Calculated properties

With r²SCAN+rVV10, we obtain for RuO2(101) grown on ZnSb2O6(101), fit 2 a shortest nearest-neighbor distance across the interface of 1.91 Å and an interfacial dipole energy of -0.886 eV.
Calculations on Au(111) grown on GdScO3(001), fit 2 with r²SCAN+rVV10 (remark: this method failed a lab check: work of separation) yield a work of separation W_sep of 1.10 J/m².
Calculations on W3RuB2 (space group Fmm2) with DFT-r2SCAN yield a calculated density of 15.66 g/cc, an E_coh of 7.34 eV/atom and a density of states at the Fermi energy of 0.685 per eV per atom.
With r²SCAN+rVV10, we obtain for P6/mmm LaCu2(10-11) on P63mc GaN(10-10) (remark: this method failed a lab check: work of separation) a work of separation W_sep of 2.58 J/m².
With r²SCAN+rVV10, we obtain for NiSi2(110) grown on hexagonal YSi2(10-10) a work of separation W_sep of 1.51 J/m², a shortest nearest-neighbor distance across the interface of 2.22 Å and a contact potential Vc of 0.0397 eV.
With r²SCAN+rVV10, we obtain for Ta2GaC(0001) grown on AlN(11-20), fit 3 a shortest nearest-neighbor distance across the interface of 2.22 Å and an interfacial dipole energy of 1.80 eV.
With DFT-r2SCAN, we obtain for In2Pt3 (space group P63/mmc, No. 194) an energy liberated by reaction with solid Al of 1.89 eV per Al atom and a relative mass increase Δm/m0 for the first Al uptake step of 1.7 %.
Calculations on FeAl3Si2(001) grown on MgO(100), fit 2 with r²SCAN+rVV10 yield a shortest nearest-neighbor distance across the interface of 1.84 Å and an interfacial dipole energy of 2.28 eV.
Calculations on K(110) grown on WB2(0001) with r²SCAN+rVV10 yield a work of separation W_sep of 1.66 J/m², a shortest nearest-neighbor distance across the interface of 2.87 Å and a contact potential Vc of -4.02 eV.
With r²SCAN+rVV10 with HSE06 band edges, we obtain for ZrS2(0001) on SrSb2O6(11-20) a valence band lineup (ZrS2 measured from SrSb2O6) of 1.96 eV and a conduction band lineup (ZrS2 measured from SrSb2O6) of -1.23 eV.
Calculations on a HfOs electrode on a-ZrO2 with DFT-r2SCAN (remark: a learned potential made the glass; this method failed a lab check: effective work function on HfO₂) yield an effective work function of 3.76 eV.
With r²SCAN+rVV10, we obtain for YScO3(110) grown on hexagonal GaN(10-10) a work of separation W_sep of 2.00 J/m², a shortest nearest-neighbor distance across the interface of 1.89 Å and an interfacial dipole energy of -0.312 eV.
With r²SCAN+rVV10 with HSE06 band edges, we obtain for InSb(110) on Sb2S3(100) a valence band lineup (InSb measured from Sb2S3) of 1.36 eV and a conduction band lineup (InSb measured from Sb2S3) of -0.335 eV.
Calculations on NaF(100) grown on InGaP2(112) [zincblende (110)] with r²SCAN+rVV10 yield a work of separation W_sep of 0.277 J/m², a shortest nearest-neighbor distance across the interface of 2.02 Å and an interfacial dipole energy of -1.69 eV.
Calculations on NaCl(100) grown on LaRhO3(001), fit 3 with r²SCAN+rVV10 yield a work of separation W_sep of 0.612 J/m², a shortest nearest-neighbor distance across the interface of 2.32 Å and an interfacial dipole energy of -0.387 eV.
Calculations on MgCl2(0001) grown on CuBSe2(101), fit 2 with r²SCAN+rVV10 yield a work of separation W_sep of 0.210 J/m², a shortest nearest-neighbor distance across the interface of 3.33 Å and an interfacial dipole energy of -0.154 eV.
With r²SCAN+rVV10 with HSE06 band edges, we obtain for F-43m ZnTe(110) on Pbam PbZrO3(100), fit 2 a valence band lineup (ZnTe measured from PbZrO3) of 0.936 eV and a conduction band lineup (ZnTe measured from PbZrO3) of -0.563 eV.
Calculations on monolayer GaTe in contact with PtTe2 with r²SCAN+rVV10 with HSE06 band edges (remark: this method failed a lab check: a barrier's change between two contacts, against spectra) yield an n-type SBH of 0.814 eV and a p-type SBH of 1.31 eV.
With r²SCAN+rVV10, we obtain for Ir(111) grown on NiSi3P4(102) (remark: this method failed a lab check: work of separation) a work of separation W_sep of 3.32 J/m².
Calculations on a bilayer with SnS2 on top of Bi2Te3 with r²SCAN+rVV10 yield an interlayer binding energy of 13.2 meV Å⁻², a d_interlayer of 3.42 Å and an interface dipole potential step of 0.128 eV.
With r²SCAN+rVV10, we obtain for Fm-3m Co2FeAl(110) on P42/mnm ZnF2(100) (remark: this method failed a lab check: work of separation) a work of separation W_sep of 0.911 J/m².
Calculations on BaO(100) on KHoS2(10-11) with r²SCAN+rVV10 with HSE06 band edges (remark: 4f levels left out) yield a valence band lineup (BaO measured from KHoS2) of 1.57 eV and a conduction band lineup (BaO measured from KHoS2) of 1.61 eV.
Calculations on the (112) surface of NbW9 (space group P4/mmm) with DFT-r2SCAN yield an E_vac − EF of 4.41 eV.
With DFT-r2SCAN, we obtain for ZrAl3 (space group P4/mmm) a ΔEf of -0.52 eV/atom. In experiments on ZrAl3 (I4/mmm), the formation enthalpy is -206 kJ/mol, or -0.535 eV per atom (at 298 K, by solution calorimetry).